Calculated properties

Crystal	Space group	Method	Calculated band gap [eV]	measured
HgTi$_{2}$O$_{5}$	P$\bar{1}$	r²SCANh	4.43	-
Sc$_{4}$Os$_{3}$Pb	Im$\bar{3}$m	DFT-PBEsol	0.00	-
CoScO$_{3}$	R3c	hybrid DFT (HSE06)	3.50	-
Li$_{3}$O$_{2}$	P6$_{3}$/mmc	hybrid DFT (HSE06)	2.55	-
LiMg5B10C2	Amm2	DFT (r2SCAN)	0.00	-
wurtzite gallium arsenide	P6$_{3}$mc	r²SCANh	1.50	GaAs (phase not stated): band gap 1.4 eV (n+ layer, rounded value)
AlGe$_{2}$Si$_{2}$As	P3m1	hybrid DFT (HSE06)	1.31	-
PbSb2O6-type SrSb2O6	P-31m	r²SCAN+rVV10	3.73	band gap 5.0 eV (powder, optical)
LiAlP$_{2}$S$_{6}$	R3	HSE06+D3	3.70	-
antimony(III) oxyfluoride	P4/nmm	r²SCAN+rVV10	3.35	-
LaAcO$_{2}$Te	I4mm	r²SCAN+rVV10	2.54	-
CuCdZnAlTe$_{4}$	I$\bar{4}$	an optimally tuned hybrid with spin-orbit coupling	1.90	-
GdIr$_{3}$O$_{6}$	C2/m	hybrid DFT (HSE06)	3.29	-
Cu$_{2}$BN	R3m	DFT (r2SCAN)	0.00	-
MgSi(BO$_{3}$)$_{2}$	R$\bar{3}$	hybrid DFT (HSE06)	7.79	-
TlPb$_{2}$InSe$_{4}$	Cmmm	hybrid DFT (HSE06)	0.64	-
chalcopyrite MgSnSb$_{2}$	-	hybrid DFT (HSE06)	0.96	-
α-MoO3	Pnma	hybrid DFT (HSE06)	3.31	band gap 3.2 eV (orthorhombic alpha-MoO3)
Zr2Al	Cmmm	DFT (r2SCAN)	0.00	Zr2Al (phase not stated): band gap 0 eV (metallic, no gap)
AgSi$_{2}$P$_{3}$	Cmc2$_{1}$	HSE06+D3	1.78	-
CsKIn$_{2}$Sb$_{8}$	Pmn2$_{1}$	r²SCAN+rVV10	0.49	-
Cs$_{2}$HfGe$_{3}$O$_{9}$	P2$_{1}$2$_{1}$2$_{1}$	r²SCANh	5.31	-
CrVON	Pmm2	hybrid DFT (HSE06)	0.30	-
Hf$_{2}$Co$_{3}$InSn	R3m	DFT (r2SCAN)	0.00	-